Calculated properties

SiO2 (space group I-4, no. 82) was studied in DFT-PBEsol, where its mean atomic volume equals 16.1 Å³ per atom. When SiO2 (P3221) is measured, the volume is 12.56 Å³/atom (diffraction).

AuSbS3 (space group Cmc21, no. 36) was studied in DFT (LDA) (remark: doubtful: it relaxed to a cell whose proportions differ from the given one's by over 8%), where its mean atomic volume equals 21.2 Å³ per atom.

NiCu2Si (space group I4/mmm, no. 139) was studied in DFT-r2SCAN, where its mean atomic volume equals 11.1 Å³ per atom.

SrMn2Bi2 (space group P-3m1, no. 164) was studied in DFT-r2SCAN (remark: not the ground state), where its mean atomic volume equals 31.0 Å³ per atom.